Simulation summary

Mg4SeTe3 (space group #156) was studied in LDA, where its calculated VBM–CBM gap equals 1.9 eV. Within GW (G0W0 from PBE), Al3GaO6 (space group #148) (biaxial ε∥ = +2%, (0001) plane) is found to have a calculated VBM–CBM gap of 6.4 eV. When Al3GaO6 (alloy, R-3c) is measured, the band gap is 7.88 eV (film, XPS energy-loss onset). Within PBE, Pb2HfTiO6 (space group Pmm2) is found to have a calculated VBM–CBM gap of 2.4 eV. AlAs4Ga3 (space group #156) was studied in LDA, where its calculated VBM–CBM gap equals 0.4 eV. In experiments on Ga0.75Al0.25As (alloy, F-43m), the band gap is 1.81 eV (film, 300 K, direct, reflectivity).